Simulation summary

Compound, Symmetry, Case, Method, Remark, Result, expt.
hexagonal ordered Ta0.5Nb0.5Co3, "P-6m2, no. 187", "neutral Vac_{Co} defect (site 1 of 2), 24-atom host supercell, chemical potentials taken from the elemental phases", PBE, doubtful: it includes the strain energy of another functional's geometry, E_f 1.71 eV, -
monoclinic Al2 B3 P5, "Cm, no. 8", "Hg_{B} defect (site 3 of 3), site fraction 1/9", WC, doubtful: it includes the strain energy of another functional's geometry, energy of substitution 1.76 eV, -
half-Heusler LuPtBi, F-43m, -, optB88-vdW, -, density of states within about 0.2 eV of the Fermi energy 0.083 states/eV per atom, -
α-quartz SiO2, P3221, "(0001) surface, 9.1 Å film", PBE, doubtful: it includes the strain energy of another functional's geometry, surface energy 2.29 J/m2, "SiO2 (quartz, P3121): mean surface energy 0.78 J/m² (powder)"
orthorhombic Nb2 O5, "Pbam, no. 55", -, HSE06@PBE, -, calculated maximum gap around the Fermi energy 4.366 eV; calculated electronic gap between occupied and empty levels 4.366 eV, Nb2 O5 (amorphous): band gap 3.4 eV
WCrN2, I4mm, "(110) surface, 7.8 Å film", LDA, doubtful, density of states within about 0.2 eV of the Fermi energy 0.597 states/eV per atom, -
ordered ZrNCl0.75I0.125Br0.125, -, sheet, PBEsol, doubtful, ionization potential 6.52 eV, -
H2FeO2, -, "Co substituting for Fe in a sheet, 1 in 7", PBEsol, "doubtful: the moment doesn't fit the electron count, so bands are partly filled on this k-mesh", total spin magnetic moment of the cell 27.22 μ_B; maximum local spin moment 3.634 μ_B, -
Fe6SnBi, P-6m2, -, PBEsol, -, magnetization M 1.79 μ_B/atom, -
rutile TiO2, "P42/mnm, no. 136", "(110)-oriented surface, film thickness 13.0 Å", r2SCAN+rVV10, -, ionization potential 7.72 eV, ionisation energy 8.2 eV ((110) face)
hexagonal Au1 Bi1 Sr1, "P63/mmc, no. 194", -, PBE, -, average volume per atom 30.8 A^3/atom, volume 28.80 Å³/atom (diffraction)
rhombohedral ordered AlTe0.5Se0.5, "R3m, no. 160", "sheet, 2-layer slab", PBE+SOC, doubtful, ionization potential 4.77 eV, -